crystal	symmetry	system	method	remark	result	experimental value
Fe4Co4CN	P4/mmm, No. 123	-	HSE06	-	calculated band gap E_g 0.00 eV	-
AlMoN2	P6_3/mmc, No. 194	-	PET-OMat-S (machine-learned potential)	-	V/N 9.5 A^3/atom	-
TiS	P63/mmc	+0.75% biaxial strain in the (0001) plane	r²SCAN	-	density of states N(E) averaged over approximately E_F ± 0.2 eV 0.677 states/eV per atom; ⟨v_F⟩ 2.716 10⁵ m/s; strain-induced change in total energy 1.326 meV/atom; mean in-plane stress σ_∥ (positive = tensile) 1.640 GPa	-
In4PAs3	P-43m, No. 215	-0.8% [111] uniaxial strain	r²SCAN	-	calculated E_g (direct) 0.285 eV	-
Hf5C2N3	R-3m, No. 166	-	PET-MAD-S 1.6 (machine-learned potential)	-	elastic tensor component C44 178.9 GPa; polycrystalline Poisson's ratio ν (Hill average) 0.215; polycrystalline longitudinal elastic wave velocity v_l 5.663 km s⁻¹; transverse sound velocity v_t of the polycrystalline aggregate 3.412 km s⁻¹; Debye temperature from elastic constants 490.6 K	-
Ag3NbS4	P-43m	-	GGA-PBEsol	without LO-TO splitting	highest-frequency Γ mode without LO–TO splitting 388 cm⁻¹	-
SnPtSe4	-	sheet, -2% biaxial strain in its plane	LDA	-	electron affinity χ 4.86 eV	-
MnCoSb4	P2/m, No. 10	-	MACE-MPA-0 (machine-learned potential)	-	lowest optical-branch frequency at the BZ center (negative for an imaginary mode) 91.66 cm⁻¹	-
HfTa2C3	Immm	-	optB88-vdW	-	density of states N(E) averaged over approximately E_F ± 0.2 eV 0.277 states/eV per atom	-
YBa2Cu3O7	Pmmm, No. 47	-1% isotropic strain within the (001) plane	GGA-PBEsol	-	density of states N(E) averaged over approximately E_F ± 0.4 eV 0.296 states/eV per atom; strain-induced change in total energy 2.596 meV/atom; mean in-plane stress σ_∥ (positive = tensile) -3.280 GPa	-
Pb3SnTi2O9	P4/mmm, No. 123	-	GGA-PBEsol	without LO-TO splitting	highest-frequency Γ mode without LO–TO splitting 771 cm⁻¹	-
W3MoS5Se3	P3m1, No. 156	-	HSE06	-	calculated band gap E_g 1.31 eV	-
SiGe7	P-43m, No. 215	+0.8% isotropic strain within the (111) plane	PET-OMAD-S (machine-learned potential)	-	V/N 22.7 A^3/atom	-
HgZn3S3Te	Cm, No. 8	-	r²SCAN	-	formation energy -0.63 eV per atom	-
VSi	Fm-3m, No. 225	-	LDA	-	ρ 4.748 g/cc; mean nearest-neighbour distance 2.400 Å; cell length a 4.799 Å; average of the 6 shortest interatomic distances from the Si site 2.400 Å	-
Zr3S2Se4	P-3m1, No. 164	-	r2SCAN+D3(BJ)+SOC	doubtful: it includes the strain energy of another functional's geometry	formation energy -1.67 eV per atom	-
HfRe2	P6_3/mmc, No. 194	-	GGA-PBE	-	ρ 17.65 g/cc; mean nearest-neighbour distance 2.740 Å; cell length a 5.268 Å; length of lattice vector c 8.629 Å; average of the 16 shortest interatomic distances from the Hf site 3.122 Å	a = 5.249, c = 8.593 Å (MgZn2 type (C14))
VPtTe4	P2/m, No. 10	-	PBE+D3(BJ)	-	net magnetization 0.27 Bohr magnetons per atom	-
NiSi (nickel monosilicide)	P6_3/mmc, No. 194	-	MACE-MPA-0 (machine-learned potential)	-	V/N 12.7 A^3/atom	NiSi (Pnma): volume = 12.15 Å³/atom (diffraction)
FeRhPtAl	Pmmm, No. 47	-	PET-OMat-S (machine-learned potential)	-	V/N 14.0 A^3/atom	-
HfSnSi2O8	Immm, No. 71	-	r²SCAN	-	hole conductivity effective mass (directional harmonic mean) 1.537 m_0	-
Cd2ZnTe3	P3m1, No. 156	-	GW (G₀W₀@PBE)	-	calculated E_g (direct) 1.428 eV	-
TiO2	-	sheet	HSE06	-	electron affinity χ 5.12 eV	-
WTaC2	P4/mmm, No. 123	-	rSCAN	-	density of states N(E) averaged over approximately E_F ± 0.2 eV 0.389 states/eV per atom; ⟨v_F⟩ 8.490 10⁵ m/s	-
cubic K2SnBr6	Fm-3m	+1.6% biaxial strain in the (001) plane	GGA-PBEsol	-	calculated band gap E_g 1.04 eV	-
BiSbSe3	R3m	at 8 GPa	r²SCAN	-	density of states N(E) averaged over approximately E_F ± 0.2 eV 0.113 states/eV per atom	-
Si3Ge2Sn	P3m1, No. 156	-	r²SCAN	-	cell length a 4.032 Å; length of lattice vector c 9.888 Å; ρ 4.153 g/cc; mean nearest-neighbour distance 2.410 Å; min. Si–1NN distance 2.338 Å; longest Si bond length in the first coordination shell 2.523 Å	-
Zr2GeSiO8	P3, No. 143	-1.5% [11-20] uniaxial strain	GGA-PBEsol	-	calculated E_g (direct) 4.707 eV	-
CoNi2B3	C2/m, No. 12	at 1.5 gigapascals	r²SCAN	-	cell length a 7.231 Å; b 2.896 Å; length of lattice vector c 8.897 Å; ρ 7.442 g/cc; mean nearest-neighbour distance 1.924 Å; min. B–1NN distance 1.774 Å	-
beta-silicon nitride	-	at 9 gigapascals	GGA-PBEsol	-	lowest optical-branch frequency at the BZ center (negative for an imaginary mode) 166.4 cm⁻¹; mean high-frequency relative permittivity 4.262	Si3N4 (P63/m) at ambient pressure: electronic permittivity = 4
Li2Cr3TeO8	R-3m	+2.25% biaxial strain in the (10-10) plane	mBJ	-	calculated band gap E_g 0.75 eV	-
cinnabar (HgS)	P3221	-	PBE+D3(BJ)	-	cell length a 4.159 Å; length of lattice vector c 9.496 Å; ρ 8.146 g/cc; mean nearest-neighbour distance 2.400 Å; smallest separation between any mercury atom and another atom 2.400 Å	a = 4.14, c = 9.49 Å (cinnabar), density = 8.1 g/cm³ (alpha, 298 K)